Formula  Symmetry  Theory  Cell volume per atom [Å³ per atom]  experiment
TlSr4O5  I4/m  r2SCAN  17  -
VW  Cmmm, No. 65  r2SCAN  14  -
GdIn6GaSe20  P2_1, No. 4  r2SCAN  30  -
Zr8Hg5C6  P2/m, No. 10  r2SCAN  17  -
NaMo3Te3  P63/m  r2SCAN+rVV10  24  -
SrPtO3  Pbca  r2SCAN  14  -
BiMg8RhSn14O40  P1  HSE06  13  -
Li3VSe4  P-43m, No. 215  r2SCAN+rVV10  28  -
ordered Zr0.5Ti0.5In  I4/mmm, No. 139  r2SCAN  21  -
MoOsAlSi2  I4mm, No. 107  r2SCAN  14  -
BaScPt3  P-3m1  r2SCAN+rVV10  21  -
KMg6Hf11Cd3ZnB30  P31m, No. 157  r2SCAN  13  -
Rb2MgI2Cl2  I4/mmm, No. 139  r2SCAN+rVV10  33  -
InSbS3  Pnma, No. 62  HSE06+D3  22  -
W3FeRu2C  Fd-3m, No. 227  r2SCAN  13  -
Pb3Hf2O10  Pbcn, No. 60  r2SCAN  13  -
SrNb2O6  Pbcn, No. 60  HSEsol  13  SrNb2O6 (P21/c): volume = 13.18 Å³/atom (diffraction)
Mg18Ni8CdInSb8Te12  Pm, No. 6  r2SCAN  23  -
Hf3TeSe5  P31m, No. 157  r2SCAN+rVV10  26  -
CrSnF7  Imma, No. 74  r2SCAN  15  -
Sr3N8  P4/mmm, No. 123  r2SCAN+rVV10  16  -
SrLa3Ta2V2O12  P1, No. 1  r2SCAN  13  -
ScNbO4  Cmcm, No. 63  r2SCAN  14  -
Li2HgAl2S5  Cm  r2SCAN  21  -
BiMg2ScO6  R3  r2SCAN  12  -
TlSnNb2S4  P-6m2  r2SCAN+rVV10  21  -
Hf3In2N2  R-3m, No. 166  r2SCAN  16  -
BaScGe  I4/mmm, No. 139  r2SCAN  30  -
Ac3Te2Se2  I213  r2SCAN+rVV10  32  -
SnS  Pnma, No. 62  HSE06+D3  23  volume = 24.19 Å³/atom (diffraction)
Na2ZnNiO4  P2/c, No. 13  r2SCAN+U  10  -
KHfTa2N4  P-3m1, No. 164  PBEsol  12  -